Simulation summary

When Hf<sub>3</sub>Zr<sub>3</sub>Ge<sub>2</sub>N (space group P-31m, No. 162) ((2,2) superlattice) is calculated with PET-MAD-S 1.6 (machine-learned potential), the second-order elastic constant C<sub>44</sub> is 45.47 GPa, the Poisson's ratio (Voigt–Reuss–Hill average) is 0.299, the polycrystalline longitudinal elastic wave velocity v<sub>l</sub> is 4.369 km s⁻¹, the S-wave velocity of the polycrystalline material is 2.339 km s⁻¹ and the Θ<sub>D</sub> (elastic) is 286.0 K. We ran HSE06 hybrid DFT on Cu<sub>2</sub>GeSe<sub>3</sub> (space group Cc, No. 9) and found that its theoretical VBM–CBM gap is 0.45 eV. As measured, it has a band gap of 0.81 eV (300 K, optical absorption edge).